PBEsol gives MgMnSeTe (space group #6) a highest spin magnetic moment among all atomic sites of 4.169 μB. PBEsol gives GeSiN₂O (space group #4) (-0.75% equibiaxial strain in (010)) (remark: without LO-TO splitting) a highest Γ-point phonon frequency of 990 cm^-1. PBE predicts that TiTa (space group Cmmm) (on the lattice of TiW) has an electronic density of states near the Fermi level (within about 0.2 eV) of 1.598 states/eV per atom and a Fermi-surface average of v_F of 3.899 10⁵ m/s. PBE gives cubic Ca₃NAs (lattice parameters set to Ca₃NP values) a mean nearest-neighbour (NN) spacing of 2.559 angstrom and a ⟨d_NN⟩ (As site, 12-fold coordination) of 3.342 angstrom. PBEsol gives Nb₂O₂F₃ (space group #15) ((001) in-plane biaxial strain of +3%, no out-of-plane cell relaxation) an elastic strain energy of 16.95 meV atom⁻¹ and a half-trace of the in-plane stress tensor (compression negative) of 7.122 GPa. WC gives MgZnSeTe (space group #25) (+1.5% equibiaxial strain in (001)) a softest optical mode frequency at q = 0 (negative if unstable) of 53.94 cm^-1. Stillinger-Weber (force field) gives Zn₂SSe (space group #160) (under uniaxial strain of -1.2% in the [0001] direction) a volume per atom of 21 Å^3/atom. PBE predicts that Au₁₀CdSn (space group #5) (+1.5% equibiaxial strain in (001)) has a volume per atom of 19 Å^3/atom. PBEsol predicts that PbSnS₂ (space group #8) (-1.5% equibiaxial strain in (010)) has a cell parameter a of 21.07 angstrom, a lattice parameter b of 4.165 angstrom, a unit cell dimension c of 7.027 angstrom, a mass per unit volume of 6.685 g/cm3, a mean nearest-neighbour (NN) spacing of 2.847 angstrom and a minimum distance from Sn to its nearest neighbors of 2.810 angstrom. Experimentally, unstrained PbSnS2 (teallite, Pnma) has a density of 6.4 g/cm³. PBEsol gives MgCdSSe (space group #25) (-1% equibiaxial strain in (001)) a cell parameter a of 4.122 angstrom, a lattice parameter b of 4.129 angstrom, a unit cell dimension c of 5.911 angstrom, a mass per unit volume of 4.090 g/cm3, a mean nearest-neighbour (NN) spacing of 2.500 angstrom and a minimum distance from Se to its nearest neighbors of 2.554 angstrom. SevenNet-0 (machine-learned potential) gives Ba₂YBiO₆ (space group #123) (P4/mmm configuration, 33% heteroatomic pairs) a volume per atom of 17 Å^3/atom. In the lab, Ba2YBiO6 (Fm-3m) shows a volume of 15.73 Å³/atom (diffraction). LDA predicts that MoAg (space group #65) (remark: doubtful: it includes the strain energy of another functional's geometry) has a heat of formation of 0.4 eV per atom. PBEsol predicts that TaCo₄Ni₃Si₄ (space group #6) has a heat of formation of -0.5 eV per atom. PBE0 gives Pb₂SnHfO₆ (space group #123) a calculated electronic band gap of 4.3 eV. PBEsol gives Si₃Al (space group #139) (at p = 8 GPa) a calculated electronic band gap of 0.0 eV. PBE+D3(BJ) gives 1T-HfSe₂ (-1.5% equibiaxial strain in (0001)) a cell parameter a of 3.658 angstrom, a unit cell dimension c of 6.115 angstrom, a mass per unit volume of 7.886 g/cm3, a mean nearest-neighbour (NN) spacing of 2.655 angstrom, a minimum distance from Hf to its nearest neighbors of 2.655 angstrom and a longest Hf–X distance (X = first-shell neighbor) of 2.655 angstrom. Measurements on unstrained HfSe2 (CdI2 type, P-3m1) find a = 3.748 Å. Measurements on unstrained HfSe2 (P-3m1) find a density of 7.46 g/cm³. optB88-vdW gives ZrSSe (space group #156) a B_0 of 37 GPa. rigid-ion Morse (force field) gives MgZnO₂ (space group #6) (-2.25% equibiaxial strain in (001)) an elastic strain energy of 4.731 meV atom⁻¹ and a half-trace of the in-plane stress tensor (compression negative) of -2.755 GPa. LDA gives Cd6S2SeTe3 (space group Cm) (-2% biaxial strain in the (001) plane) a hole effective mass m_h* harmonically averaged over directions of 0.145 m0, an elastic strain energy of 5.109 meV atom⁻¹ and a half-trace of the in-plane stress tensor (compression negative) of -1.349 GPa. AM05 predicts that CsLiCrO₄ (space group #216) (+3% equibiaxial strain in (111)) (remark: doubtful) has a hole effective mass m_h* harmonically averaged over directions of 2.756 m0. PBE gives HfTi₂VO₈ (space group #35) a volume per atom of 11 Å^3/atom. PBE+U predicts that EuDyRh₂As₄ (space group #71) has a cell parameter a of 4.430 angstrom, a lattice parameter b of 8.635 angstrom and a unit cell dimension c of 16.77 angstrom. PET-OMAD-S (machine-learned potential) gives TaTi₃Si₈ (space group #25) a volume per atom of 14 Å^3/atom. PET-MAD-S 1.6 (machine-learned potential) predicts that 2H-GaSb (sheared by +2.25% between the [1-100] and [11-20] axes) has a softest optical mode frequency at q = 0 (negative if unstable) of 49.81 cm^-1. HSE06 gives Sc₃TaO₇ (space group #20) a calculated electronic band gap of 5.0 eV. PBEsol+U gives Cr₂S₃ (space group #148) (under uniaxial strain of +2.4% in the [0001] direction) a total magnetic moment per atom of 0.0 μ_B/atom. rev-vdW-DF2 predicts that VSeTe (space group P-6m2) (-2.4% biaxial strain in the (0001) plane) has a strain perpendicular to the (0001) plane of 2.520 %. PBEsol predicts that Li2TaPO6 (space group R3) has a static dielectric constant κ of 28. LDA predicts that rock salt LiCl (space group #225) (-1% equibiaxial strain in (110)) has a softest optical mode frequency at q = 0 (negative if unstable) of 231.1 cm^-1. Tersoff (force field) predicts that GeSi2 (space group C2/c) has a volume per atom of 21 Å^3/atom. PBEsol predicts that zinc-blende AlP (space group F-43m) (+3% uniaxial strain along [001], other dimensions held) has a softest optical mode frequency at q = 0 (negative if unstable) of 418.1 cm^-1, a one-third of the trace of the high-frequency dielectric tensor of 8.405, an orientationally averaged refractive index in the long-wavelength limit of 2.899 and a double refraction (n_e − n_o) of 0.029. In experiments on unstrained AlP (F-43m), the electronic permittivity is 7.54 and the refractive index is 2.85 (at 630 nm). MACE-MPA-0 (machine-learned potential) gives cubic perovskite KMgF₃ (space group #221) a volume per atom of 13 Å^3/atom. In experiments on it, the volume is 12.67 Å³/atom (diffraction).